Simulation summary

DFT-r2SCAN run on CuI₂O₆ (P2₁, #4), chromium replacing copper, on 1 of 4 sublattice sites finished: a-axis length = 5.528 angstrom, lattice constant b = 5.132 angstrom, c = 9.338 angstrom, doped-site bond distance d_avg, averaged over the 4 nearest neighbours = 1.980 angstrom, relative change in volume per atom = -0.011 %
DFT-HSE06 run on CuBaSeF (P4/nmm, #129) finished: a-axis length = 4.240 angstrom, c = 9.200 angstrom, ρ = 6.002 g/cm³, avg. NN distance rNN = 2.591 angstrom, minimum nearest-neighbour distance = 2.548 angstrom [experiment: a = 4.239, c = 9.122 Å]
DFT-r2SCAN run on silver copper sulfide (Ag₄CuS₂) (R-3m, #166) finished: a-axis length = 4.520 angstrom, c = 21.67 angstrom, ρ = 7.266 g/cm³, avg. NN distance rNN = 2.488 angstrom, minimum nearest-neighbour distance = 2.252 angstrom
DFT-r2SCAN run on zirconium tantalum tungsten carbide (Zr₂TaWC₄) (P2/m, #10) finished: a-axis length = 5.552 angstrom, lattice constant b = 3.206 angstrom, c = 5.588 angstrom
DFT-r2SCAN run on SrCuO2 (Cmcm), Lu substituting for Sr, 1 in 8 finished: a-axis length = 3.541 angstrom, lattice constant b = 16.02 angstrom, c = 3.936 angstrom, doped-site bond distance d_avg, averaged over the 7 nearest neighbours = 2.371 angstrom, relative change in volume per atom = -2.081 %
DFT-r2SCAN run on Ta5Si3 (Fmmm), In substituting for Ta (11-fold site), 1 in 20 finished: a-axis length = 9.277 angstrom, lattice constant b = 9.227 angstrom, c = 11.92 angstrom, doped-site bond distance d_avg, averaged over the 11 nearest neighbours = 2.917 angstrom, relative change in volume per atom = 0.982 %
DFT-r2SCAN run on A15 AuV₃ (Pm-3n, #223), yttrium replacing gold, on 1 of 8 sublattice sites finished: a-axis length = 4.872 angstrom, doped-site bond distance d_avg, averaged over the 12 nearest neighbours = 2.819 angstrom, relative change in volume per atom = 1.973 %
DFT-r2SCAN run on calcium lanthanum palladium phosphide (CaLaPd₂P₂) (C2/m, #12) finished: a-axis length = 7.239 angstrom, lattice constant b = 4.169 angstrom, c = 8.135 angstrom, ρ = 6.138 g/cm³, avg. NN distance rNN = 2.649 angstrom, avg. distance from Ca to its 12 NNs = 3.136 angstrom
DFT-r2SCAN run on Ga15NiSb16 (I-43m) finished: a-axis length = 12.21 angstrom
DFT-PBEsol run on Ga₅InP₄As₂ (Cm, #8) finished: a-axis length = 6.826 angstrom, lattice constant b = 3.956 angstrom, c = 19.37 angstrom, ρ = 4.680 g/cm³, avg. NN distance rNN = 2.386 angstrom, avg. distance from In to its 4 NNs = 2.495 angstrom
DFT-r2SCAN run on YbH₂O₂Cl (P2₁/m, #11), hafnium replacing ytterbium, Hf doping level: 12.5% finished: a-axis length = 6.191 angstrom, lattice constant b = 3.529 angstrom, c = 6.588 angstrom, doped-site bond distance d_avg, averaged over the 6 nearest neighbours = 2.186 angstrom, relative change in volume per atom = -0.521 %
DFT-r2SCAN run on Mo9PtNiCu (P4mm) finished: a-axis length = 3.900 angstrom, c = 11.63 angstrom
DFT-r2SCAN run on iron cobalt gallium silicide (FeCoGaSi) (F-43m, #216) finished: a-axis length = 5.574 angstrom
DFT-r2SCAN run on barium calcium tantalum oxide (Ba₂CaTaO₆) (C2/m, #12), potassium replacing calcium, on 1 of 4 sublattice sites finished: a-axis length = 10.45 angstrom, lattice constant b = 6.018 angstrom, c = 6.112 angstrom, doped-site bond distance d_avg, averaged over the 6 nearest neighbours = 2.470 angstrom, relative change in volume per atom = 2.239 %
DFT-r2SCAN run on yttrium scandium nitride (YScN₂) (Pmm2, #25), phosphorus replacing nitrogen (site 7 of 8), on 1 of 16 sublattice sites finished: a-axis length = 4.826 angstrom, lattice constant b = 4.754 angstrom, c = 9.520 angstrom, doped-site bond distance d_avg, averaged over the 6 nearest neighbours = 2.538 angstrom, relative change in volume per atom = 4.008 %
DFT-r2SCAN run on V2W3N5 (Cm) finished: a-axis length = 7.390 angstrom, lattice constant b = 2.824 angstrom, c = 9.629 angstrom
DFT-r2SCAN run on Ru-Pt-Al compound Ru₂PtAl₃ (Cmmm, #65) finished: a-axis length = 4.188 angstrom, lattice constant b = 12.60 angstrom, c = 3.063 angstrom
DFT-r2SCAN run on cesium tin selenide (CsSnSe₃) (P-1, #2) finished: a-axis length = 7.160 angstrom, lattice constant b = 7.695 angstrom, c = 8.083 angstrom, ρ = 4.459 g/cm³, avg. NN distance rNN = 2.752 angstrom, minimum nearest-neighbour distance = 2.403 angstrom [experiment: density 4.762 g/cm³ (triclinic, single crystal, X-ray density)]
DFT-r2SCAN run on Nb₅TaAsP₅ (P1, #1) finished: a-axis length = 3.346 angstrom, lattice constant b = 3.358 angstrom, c = 17.47 angstrom
DFT-r2SCAN run on Ta₂O₅ (tantala) (Pmmn, #59), arsenic replacing oxygen (site 1 of 3), As doping level: 5% finished: a-axis length = 3.819 angstrom, lattice constant b = 13.67 angstrom, c = 3.871 angstrom, doped-site bond distance d_avg, averaged over the 2 nearest neighbours = 2.409 angstrom, relative change in volume per atom = 4.513 %
DFT-r2SCAN run on magnesium platinum silicide (Mg₂Pt₃Si) (R-3m, #166), calcium replacing magnesium, on 1 of 8 sublattice sites finished: a-axis length = 5.450 angstrom, c = 11.38 angstrom, doped-site bond distance d_avg, averaged over the 16 nearest neighbours = 3.117 angstrom, relative change in volume per atom = 1.567 %
DFT-r2SCAN run on cadmium zinc telluride (CdZn₆Te₇) (R3m, #160), chlorine replacing tellurium (site 6 of 7), Cl doping level: 4.76% finished: a-axis length = 4.366 angstrom, c = 75.01 angstrom, doped-site bond distance d_avg, averaged over the 4 nearest neighbours = 2.708 angstrom, relative change in volume per atom = 0.041 %
DFT-r2SCAN run on Li₈N₂Te (I4₁md, #109), phosphorus replacing nitrogen, on 1 of 8 sublattice sites finished: a-axis length = 7.304 angstrom, c = 10.34 angstrom, doped-site bond distance d_avg, averaged over the 9 nearest neighbours = 2.411 angstrom, relative change in volume per atom = 5.411 %
DFT-PBEsol run on Mg-Rh-Zn compound MgRhZn, thin (001)-oriented layer, thickness t ≈ 14 Å (ordered-cell indices) finished: a-axis length = 3.739 angstrom, avg. NN distance rNN = 2.583 angstrom, out-of-plane distance between the outermost atoms = 11.63 angstrom
DFT-r2SCAN run on V2Cr3 (I4/mmm), Sn substituting for V, 1 in 10 finished: a-axis length = 2.902 angstrom, c = 14.58 angstrom, doped-site bond distance d_avg, averaged over the 8 nearest neighbours = 2.617 angstrom, relative change in volume per atom = 2.510 %
DFT-r2SCAN run on rubidium zinc phosphide (RbZn₄P₃) (R-3m, #166), antimony replacing phosphorus (4-fold site), on 1 of 12 sublattice sites finished: a-axis length = 4.076 angstrom, c = 35.43 angstrom, doped-site bond distance d_avg, averaged over the 4 nearest neighbours = 2.555 angstrom, relative change in volume per atom = 3.062 %
DFT-r2SCAN run on Heusler Co₂FeGe (Fm-3m, #225), silver replacing cobalt, on 1 of 16 sublattice sites finished: a-axis length = 5.744 angstrom, doped-site bond distance d_avg, averaged over the 8 nearest neighbours = 2.568 angstrom, relative change in volume per atom = 2.158 %
DFT-r2SCAN run on titanium tin nitride (Ti₂SnN) (P6₃/mmc, #194) finished: a-axis length = 3.156 angstrom, c = 13.41 angstrom
DFT-r2SCAN run on lanthanum zinc silicide (LaZnSi) (P-6m2, #187) finished: a-axis length = 4.209 angstrom, c = 4.424 angstrom, ρ = 5.686 g/cm³, avg. NN distance rNN = 2.715 angstrom, minimum nearest-neighbour distance = 2.430 angstrom
DFT-r2SCAN run on Cu-Sn compound Cu₂Sn₃ (P6₃/mmc, #194) finished: a-axis length = 4.341 angstrom, c = 12.65 angstrom, ρ = 7.772 g/cm³, avg. NN distance rNN = 2.648 angstrom, minimum nearest-neighbour distance = 2.516 angstrom
DFT-r2SCAN run on WSe2, sheet finished: a-axis length = 3.314 angstrom, out-of-plane distance between the outermost atoms = 3.322 angstrom
DFT-r2SCAN run on stannite Cu2HgGeS4 (I-42m), Pb substituting for Ge, 1 in 4 finished: a-axis length = 5.541 angstrom, c = 10.66 angstrom, doped-site bond distance d_avg, averaged over the 4 nearest neighbours = 2.549 angstrom, relative change in volume per atom = 2.829 %